DFT results

Crystal; Space group; Case; Functional; Remark; Result; measured
TaVIr₆Al₄; I4/mmm; -; GGA-PBEsol; -; "lattice constant a 4.073 angstrom; length of lattice vector c 19.93 angstrom; theoretical density 15.00 g/cm3; ⟨d_NN⟩ 2.599 angstrom; shortest Al–X distance (X in the first shell) 2.568 angstrom; longest Al bond length in the first coordination shell 2.581 angstrom"; -
AgZnSn; F4̄3m; -; PET-OMAD-S (machine-learned potential); -; bulk modulus 72 GPa; -
Mn₄Fe₂AlPb; I4/mmm; -; PBEsol+DMFT; -; "largest local d moment surviving at long times in the paramagnet 2.531 μB; largest equal-time local magnetic moment of any d shell 2.984 μB"; -
CdZn₅S₄Se₂; P3m1; +1.12% [112̄0]/[11̄00] shear strain; GGA-PBEsol; without LO-TO splitting; highest optical phonon frequency at Γ 332 cm^-1; -
V₃Si₂; P4/mbm; -; HSE; without LO-TO splitting; highest optical phonon frequency at Γ 548 cm^-1; -
TaAu; P4/nmm; uniaxially strained by +2.4% along [100], zero transverse strain; PET-OMAD-S (machine-learned potential); without LO-TO splitting; highest optical phonon frequency at Γ 167 cm^-1; -
HfPd; P2₁/m; -; LDA (VWN); -; "D(E) averaged from about 0.2 eV below to about 0.2 eV above E_F 0.656 states/eV per atom; average Fermi velocity 2.990 10⁵ m/s"; -
MgZn₃S₂Se₂; R3m; uniaxially strained by +1% along [0001], zero transverse strain; M06-HF; -; computed direct band gap 7.662 eV; -
Zr₃Sc₃Ru₂Pd₄; I4/mmm; -; r²SCAN; -; lowest q = 0 optical phonon frequency ν_opt (minus sign if imaginary) 69.13 cm^-1; -
PdSbAs; Pmn2₁; -; HSE; -; E_f -0.40 eV/atom; -
W2Si3C5; R3m; -; OFR2; -; volume per atom 11.3 Å^3/atom; -
Mg₂SiTe₃Se; Cm; -; GGA-PBEsol; -; volume per atom 31.7 Å^3/atom; -
CoCrO3; R-3; -; r²SCAN; -; largest local magnetic moment (spin contribution) 2.762 μB; -
BeGaAlTe4; I-4; -; GGA-PBEsol; -; volume per atom 28.0 Å^3/atom; -
Li4SSe; P4/mmm; -; r²SCAN; -; m_e* 0.37 m_e; -
Ge₄S₇Te; R3m; -; r²SCAN; without LO-TO splitting; highest optical phonon frequency at Γ 341 cm^-1; -
AuCu; P6̄m2; -; RPA@r2SCAN; -; E_f 0.01 eV/atom; AuCu (P4/mmm): formation enthalpy = -17.99 kJ/mol (320 K, liquid tin solution calorimetry)
CsCdAs; C2/m; with the lattice vectors of CsZnAs; ωB97X; -; computed direct band gap 4.789 eV; -
Hf₃NbSn₂; Amm2; -; TM; -; volume per atom 20.5 Å^3/atom; -
Zn₂SnSiSbP₃; P1; -; GGA-PBEsol; -; "polycrystalline P-wave velocity 5.221 km/s; v_t (polycrystal) 2.950 km/s; elastic Debye temperature θ_D 346.9 K"; -
alpha-SrSiO₃; C2/c; (001) biaxial strain, ε = +1.2%; DD-r2SCANH; -; computed direct band gap 8.619 eV; -
Al₂In₂PAs₃; C2/m; (001) biaxial strain, ε = +1.2%; GGA-PBEsol; -; "D(E) averaged from about 0.2 eV below to about 0.2 eV above E_F 0.413 states/eV per atom; strain energy 2.417 meV/atom; average in-plane stress (tensile positive) 1.650 GPa"; -
In₂Al₂PSb₃; R3m; (0001) biaxial strain, ε = -3%; r²SCAN; -; volume per atom 28.5 Å^3/atom; -
ZnAc₂O₄; I4/mmm; -; N12; -; volume per atom 14.6 Å^3/atom; -